First-principles data

| compound | space group | case | lab value | method | remark | atomic volume [Å³/atom] |
|---|---|---|---|---|---|---|
| wurtzite GaN | P63mc | +1.2% biaxial strain in the (0001) plane | unstrained GaN (P63mc): volume = 11.52 Å³/atom (diffraction) | GFN1-xTB (tight binding) | - | 13.2 |
| NaMgAs | P4/nmm, no. 129 | at 2 GPa | NaMgAs (P4/nmm) at ambient pressure: volume = 23.26 Å³/atom (diffraction) | PET-OMAD-S (machine-learned potential) | - | 21.6 |
| hexagonal sodium bismuthide | P63/mmc, no. 194 | - | - | MACE-MPA-0+D3(BJ) (machine-learned potential) | - | 29.6 |
| SbVTe4 | P-6m2, no. 187 | - | - | PBE+D3(BJ) | - | 26.7 |
| Hf2Ti2C3N | R3m, no. 160 | at 3 GPa | - | MACE-MPA-0 (machine-learned potential) | - | 11.1 |
| Hf2CrN3 | P-3m1, no. 164 | - | - | PET-OMat-S (machine-learned potential) | - | 10.6 |
| VFe | Pm-3m, no. 221 | - | volume = 12.32 Å³/atom (diffraction) | PBE | - | 11.9 |
| W3Ni | Pm-3m | - | - | PBEsol | - | 14.4 |
| alpha-tin | Fd-3m, no. 227 | +1.6% uniaxial strain along [001] | unstrained Sn (Fd-3m): volume = 34.19 Å³/atom (diffraction) | PBE+D3(BJ) | - | 36.2 |
| PtAl4 | C2/m, no. 12 | at 10 GPa | - | PBE | - | 14.6 |
| HfZrSi2O8 | I-4m2, no. 119 | +3% biaxial strain in the (001) plane | - | optB88-vdW | - | 11.4 |
| HfZrTi2O8 | Pmm2 | +1.2% uniaxial strain along [001] | - | PBEsol | - | 12.7 |
| Pb2LaTaO6 | R-3, no. 148 | - | - | PBE | - | 15.9 |
| BaPbPBr | Pmm2, no. 25 | - | - | PBEsol | - | 42.6 |
| cubic perovskite SRO | - | - | SrRuO3 (Pnma): volume = 12.08 Å³/atom (diffraction) | PBEsol | - | 12.0 |
| Mn3Se2 | P4mm, no. 99 | - | - | r2SCAN | doubtful | 20.5 |